Compound	Symmetry	System	Functional	Remark	Result	observed
Zr3V3C5N	P4/mmm	-	PBEsol+DMFT	-	largest local d moment surviving at long times in the paramagnet 1.294 μB; largest instantaneous d-shell moment m_inst 2.038 μB; quasiparticle mass renormalisation 2.244	-
Sr8RuIr3	Pm-3m	+2% uniaxial strain along [111]	PBEsol	-	density of states within about 0.4 eV of the Fermi energy 0.727 states/eV per atom; E_strain 0.705 meV atom⁻¹; uniaxial normal stress (compression negative) 0.399 GPa	-
Nb6C2O3N	Cm	-	PBEsol	-	mean atomic volume 11.5 Å3/atom	-
MgB2GeO6	R-3	-	PET-OMAD-S (machine-learned potential)	without LO-TO splitting	top zone-centre optical mode 1226 cm⁻¹	-
LiRhSSe	#160	-	PBEsol	doubtful: the cell is unstable against strain in DFT	single-crystal elastic constant C11 124.5 GPa; single-crystal elastic constant C12 47.94 GPa; single-crystal elastic constant C13 29.63 GPa; single-crystal elastic constant C33 71.31 GPa; single-crystal elastic constant C44 -19.98 GPa	-
Ta2BeNb3	#166	-	LDA	-	density of states within about 0.2 eV of the Fermi energy 0.939 states/eV per atom	-
LuInSi2O7	#5	-	TM	doubtful: it includes the strain energy of another functional's geometry	ΔE_mix vs. C2/m In2Si2O7 and C2/m Lu2Si2O7 4.895 meV atom⁻¹	-
V3S5Se	#8	-	rVV10	-	K0 49 GPa	-
MgZn2O3	#157	-	HSE06	-	theoretical minimum direct band gap 3.252 eV	MgZn2O3 (alloy, P63mc): band gap = 3.99 eV (film, optical transmission)
Au2CrO2	#164	+1% biaxial strain in the (0001) plane	r2SCAN+rVV10	-	spin polarisation near the Fermi level 85.14 %; highest spin magnetic moment among all atomic sites 2.424 μB; E_strain 2.318 meV atom⁻¹; mean in-plane normal stress in the tension-positive convention 2.892 GPa	-
ScNaTe2	P-3m1	-	B1WC	-	theoretical energy gap 1.54 eV	ScNaTe2 (R-3m): band gap = 1.2 eV (powder, optical absorption)
Cd3ZnTe3S	Pmm2	+2% uniaxial strain along [001]	HSE06	-	theoretical energy gap 1.17 eV	-
SrMg2Sb2O8	R-3	-	MACE-MPA-0 (machine-learned potential)	without LO-TO splitting	top zone-centre optical mode 749 cm⁻¹	-
TiRuIrIn	F-43m	-	HSE06	doubtful: it includes the strain energy of another functional's geometry	ΔEf -0.78 eV per atom	-
Sr8CoIrAu2	I4/mmm	-	HSE06	doubtful: the run may have ended in a false, metastable or unconverged electronic or spin state	ΔEf -0.19 eV per atom	-
LaAg2Al2	#139	+3% uniaxial strain along [110]	vdW-DF3-opt2	-	mean atomic volume 21.5 Å3/atom	-
HgSnBi2	#122	-	HSE06	-	density of states within about 0.2 eV of the Fermi energy 0.087 states/eV per atom	-
Sb3Se2	#166	-2.4% biaxial strain in the (0001) plane	LDA	doubtful	E_strain 5.711 meV atom⁻¹	-
AuBi3O6	#10	-	HSE06	-	mean atomic volume 15.5 Å3/atom	-
hcp ruthenium	#194	+1.5% uniaxial strain along [0001]	N12	-	density of states within about 0.2 eV of the Fermi energy 0.854 states/eV per atom; mean magnitude of the group velocity on the Fermi surface 6.245 10⁵ m/s; uniaxial normal stress (compression negative) 8.297 GPa	-
Sn4HgPbS2Te4	Cm	-	PET-OMat-S (machine-learned potential)	-	arithmetic mean of the Voigt and Reuss shear moduli 10.99 GPa; isotropic Young's modulus in the Voigt–Reuss–Hill (VRH) scheme 26.93 GPa; Poisson's ratio from the Hill-averaged bulk and shear moduli 0.225; polycrystalline longitudinal sound velocity 2.219 km/s; aggregate shear-wave velocity VS 1.321 km/s; Debye temperature derived from elastic moduli 137.1 K	-
Al2PAs	P3m1	on the lattice of Ga2PAs	PBEsol	-	lowest zone-centre optic mode frequency (negative when imaginary) 46.19 cm⁻¹	-
ScGaN2	#156	-4.5% uniaxial strain along [1-100]	DD-r2SCANH	-	theoretical minimum direct band gap 3.618 eV	-
BeZn3S4	#115	-	LDA	-	harmonic mean of the directional hole effective masses 0.403 mₑ	-
A15 Nb3Rh	-	-1% uniaxial strain along [110]	optPBE-vdW	-	mean atomic volume 17.2 Å3/atom	unstrained Nb3Rh (Pm-3n): volume = 16.73 Å³/atom (diffraction)
Pb2MgSSe2	#44	on the lattice of Pb2CdSSe2	r2SCAN	-	lowest zone-centre optic mode frequency (negative when imaginary) -58.44 cm⁻¹	-
CoSi (cobalt monosilicide)	#71	+3.38% shear strain between [010] and [001]	HSE06	-	density of states within about 0.2 eV of the Fermi energy 0.203 states/eV per atom; mean magnitude of the group velocity on the Fermi surface 5.076 10⁵ m/s; E_strain 5.690 meV atom⁻¹; shear stress 4.830 GPa	-
Nb4Ni4SiGe3	#107	-0.75% uniaxial strain along [110]	r2SCAN	without LO-TO splitting	top zone-centre optical mode 399 cm⁻¹	-
Ga2GeS	#122	-	PBEsol	-	lowest zone-centre optic mode frequency (negative when imaginary) 70.94 cm⁻¹	-
BaSi6N8O	#44	at 9 GPa	TASK	-	theoretical minimum direct band gap 6.079 eV	-
Ba3OS2	P-3m1	+2.4% uniaxial strain along [1-100]	LDA	-	mean atomic volume 26.9 Å3/atom	-
Cu2CdSiS2TeSe	#1	-	PBEsol	-	mean atomic volume 21.4 Å3/atom	-